Simulation summary

1. AgBSe2 (C2/m): DFT-PBEsol electronic density of states near the Fermi level (within about 0.2 eV) 0.283 states/eV per atom
2. Co₄HfNbSi₄ (Cmmm): PET-OMat-S (machine-learned potential) bulk elastic modulus 192 GPa
3. CaF₆Pb (Fm-3m), at 8 GPa: DFT-r2SCAN static dielectric constant 6.6
4. Bi₂In₂Sn (C2/m): DFT-r2SCAN shortest center-to-vertex distance in the Sn coordination polyhedron 3.098 Å, longest Sn–neighbour distance in the first coordination sphere 3.843 Å
5. Sc2ZnO4 (R3m): AM05+U conduction-band effective mass 0.80 m_0
6. BeAg2GeS4 (I-42m): DFT (LDA) (remark: without LO-TO splitting) highest Γ-point phonon frequency 573 cm^-1
7. AlBa₂BiO₆ (Fm-3m): DFT-PBEsol (remark: without LO-TO splitting) highest Γ-point phonon frequency 675 cm^-1
8. Ca₂GaSn (P4/mmm): DFT-PBEsol ΔEf -0.56 eV/atom
9. AlCo₂Si₃ (Pn-3m): DFT (LDA) volume 12.8 Å^3/atom
10. Na2BiH (I4mm): DFT-HSE06 computed Eg^dir 0.996 eV
11. GeSSe (Cc): PET-MAD-S 1.6 (machine-learned potential) (remark: without LO-TO splitting) highest Γ-point phonon frequency 375 cm^-1
12. FeIrMnSn (Pmmm): DFT-PBEsol net spin moment 1.43 μB per atom
13. MgMn₂O₃ (Immm), in the unit cell of MgCu₂O₃: DFT-r2SCAN net spin moment 1.66 μB per atom
14. HfO₄Si (I-4m2): DFT-PBEsol Voigt–Reuss–Hill shear modulus 21.81 GPa, Young's modulus (Voigt–Reuss–Hill average) 61.47 GPa, νH 0.409, speed of sound (longitudinal, polycrystalline) 6.598 km s⁻¹, polycrystalline transverse sound velocity 2.587 km s⁻¹; vs measured: HfO4Si (I41/amd): Young's modulus 297 GPa (powder, nanoindentation)
15. HfIr₄Ti₃Y₂ (C222): PET-OMAD-S (machine-learned potential) (remark: without LO-TO splitting) highest Γ-point phonon frequency 316 cm^-1
16. AlAs, +0.75% isotropic strain within the (001) plane: PET-OMat-S (machine-learned potential) energy relative to the unstrained structure 0.821 meV atom⁻¹, mean in-plane stress (negative in compression) 0.764 GPa
17. AgAu₂Mg₃ (P4/mmm), in the unit cell of Mg₃Ir₂Ag: DFT-HSE06 computed band gap Eg 0.00 eV
18. MgSc2ZrO6 (R3): rigid-ion Morse (force field) Voigt–Reuss–Hill shear modulus 85.50 GPa, Young's modulus (Voigt–Reuss–Hill average) 222.1 GPa, stiffness matrix element C11 305.7 GPa, stiffness matrix element C12 135.2 GPa, stiffness matrix element C13 126.2 GPa, stiffness matrix element C33 272.6 GPa
19. GeInTi₆ (P-6m2): MACE-MPA-0 (machine-learned potential) wavenumber of the lowest-lying optical phonon at the Brillouin zone centre (negative if imaginary) 97.38 cm^-1
20. BeS₃SeZn₃ (R3m): DFT-r2SCAN static dielectric constant 8.6
21. Ag2SiTe3 (Cm): N12 computed band gap Eg 0.00 eV
22. Ta2NbSe6H3 (Cm): TASK (remark: doubtful) conduction-band effective mass 1.00 m_0
23. CdMgO₂ (R3m), +3.6% isotropic strain within the (0001) plane: DFT-r2SCAN energy relative to the unstrained structure 18.29 meV atom⁻¹, mean in-plane stress (negative in compression) 5.754 GPa
24. Co₄CuZr (F-43m): SevenNet-l3i5 (machine-learned potential) bulk elastic modulus 158 GPa
25. Na2HfSeO6 (R-3), on the lattice of Na2HfTeO6: DFT-HSE06 computed band gap Eg 3.21 eV
26. MgBe2Sb2 (P-3m1): PBEsol+D3(BJ) electronic density of states near the Fermi level (within about 0.2 eV) 0.094 states/eV per atom
27. BeS (P4₂/mnm), +4.5% isotropic strain within the (001) plane: DFT-r2SCAN computed Eg^dir 4.640 eV
28. Au₃Ru (Cmmm): TPSS ΔEf 0.32 eV/atom
29. Cu₂MnS₄Zr (Fmm2): DFT-r2SCAN ΔEf -1.02 eV/atom
30. InS (Pnnm), -0.8% isotropic strain within the (001) plane: DFT-r2SCAN cell length a 4.679 Å, lattice parameter b 10.56 Å, length of lattice vector c 3.974 Å, ρ 4.966 g cm⁻³, mean distance to the closest neighbouring atom 2.515 Å, shortest center-to-vertex distance in the S coordination polyhedron 2.515 Å; vs measured: InS (Pnnm): a = 4.443, b = 10.642, c = 3.94 Å (diffraction, on the paper's own axes); unstrained InS (orthorhombic, Pnnm): density 5.2 g/cm³ (298 K)
31. Cl₂CsNa (P4/nmm): DFT-r2SCAN (remark: doubtful) directionally averaged hole effective mass (harmonic mean) 1.983 m_0
32. stannite Cu₂HgSiTe₄: DFT-r2SCAN volume 28.0 Å^3/atom